We ran DFT (PBE) on CaGe₂F₆ in Pmn2₁, no. 31 and found that its density is 2.33 g/cm³ and its cohesive energy is 4.54 eV/atom.

We ran r2SCAN meta-GGA on LaAl in Cmcm, no. 63 (without spin polarization) and found that its formation energy is -0.41 eV/atom.

We ran r2SCAN meta-GGA on MnV2O7 in C2 and found that its formation energy is -2.31 eV/atom.

When AgYMgTe₃ in R3m, no. 160 is calculated with HSE06 hybrid DFT, the theoretical band gap is 1.94 eV.

We ran r2SCAN+rVV10 on Be₂CrO₄H in R3̄m, no. 166 and found that its net magnetic moment is 0.00 μB/atom.

When Mg₂NbN₃ in Cmcm, no. 63 is calculated with DD-r2SCANH with spin-orbit coupling, the theoretical band gap is 2.99 eV.

When RbCr2AsSe2 in P-6m2 is calculated with r2SCAN+rVV10, the formation energy is -0.85 eV/atom.

We ran HSE06 hybrid DFT on Tl₂AgBSe₄ in P1̄, no. 2 and found that its theoretical least direct gap is 1.85 eV.

We ran r2SCAN meta-GGA on MgMnAl₂O₆ in R3, no. 146 and found that its largest atomic moment is 2.49 μB, its magnetisation is 0.39 T and its lead of parallel spins over the best other order is 2 meV per magnetic atom.

We ran r2SCAN meta-GGA on Hg2ScAlF6 in Fm-3m and found that its formation energy is -2.84 eV/atom.

We ran r2SCAN+U on MnHPO₄ in Cc, no. 9 and found that its volume is 10.8 Å³/atom.

When BaFe2O4 (Cmc21) is measured, the volume is 15.47 Å³/atom (diffraction). When barium monoferrite in P3̄1m, no. 162 is calculated with r2SCAN+U, the volume is 15.8 Å³/atom.

When NaNi₂O₄ in C2/m, no. 12 (u: 7.9, double counting: following, kelvin: 600) is calculated with PBEsol+DMFT at 600 K with U = 7.9 eV, paramagnetic, the paramagnet's gap by DMFT is 0.0 eV, the mass enhancement by DMFT is 1.8, the electronic heat capacity coefficient γ by DMFT, per formula unit is 39.4 mJ/(mol K²), the paramagnet's largest lasting local moment along one axis by DMFT is 0.5 μB and the largest instantaneous local moment along one axis by DMFT is 1.25 μB.

When Lu₂BeSe₄ in Fd3̄m, no. 227 is calculated with r2SCAN+rVV10, the formation energy is -1.67 eV/atom.

When V₃CrSi₈ in C222, no. 21 is calculated with r2SCAN meta-GGA, the bulk modulus is 182 GPa.

When Cr₇O₁₂ in P1, no. 1 is calculated with r2SCAN+U, the density is 4.88 g/cm³, the energy above competing phases is 77 meV/atom and the states at Fermi level is 0.30 per eV per atom.